DFT results

Formula; Symmetry; System; Theory; Mean atomic volume [Å3/atom]; measured
Mg₂ZnCd₃Se₂Te₄; C2; -; DFT (PBEsol); 30.5; -
InAl₂As₂Sb; Imm2; -; DFT (PBEsol); 26.4; -
Nb₂WAl₃ intermetallic; R3̄m; -; SevenNet-l3i5 (machine-learned potential); 16.4; -
Ag2HgGeTe4; I-42m; -; DFT (PBEsol); 31.3; -
Ti₄GaC₂S; P6̄m2; -; TM; 12.9; -
tetragonal scheelite bismuth vanadate; -; -; DFT (PBEsol); 12.6; BiVO4 (Pbcn): volume = 13.51 Å³/atom (diffraction)
Ti4AlO2S; P-6m2; -; rSCAN; 12.4; -
ordered Al₀.₅In₀.₂₅Ga₀.₂₅Te₀.₅Se₀.₂₅S₀.₂₅; Cm; -; rVV10; 29.7; -
Ag2In3Sn; Fmm2; -; PET-OMat-S (machine-learned potential); 23.6; -
ordered BaS₀.₅Te₀.₅; R3m; -; MS0; 38.3; -
Mg₂ZnC₃N₆; C2/m; at p = 4 GPa; r2SCAN meta-GGA; 10.4; -
Mn₂Co₃In intermetallic; Cmmm; -; r2SCAN meta-GGA; 13.1; -